Computed values

PET-OMAD-S (machine-learned potential) run on rock-salt InSe (remark: without LO-TO splitting) finished: highest optical phonon frequency at Γ = 100 1/cm; vs measured: InSe (gamma (layered), R3m): highest zone-centre phonon = 227 cm⁻¹ (Raman)
GGA-PBEsol run on TiNb2C3 in P-3m1 finished: density = 7.003 g/cm3, mean distance to the closest neighbouring atom = 2.194 Å, a = 3.115 Å, c lattice constant = 7.609 Å, average distance from the Ti site to its 6 nearest neighbors = 2.176 Å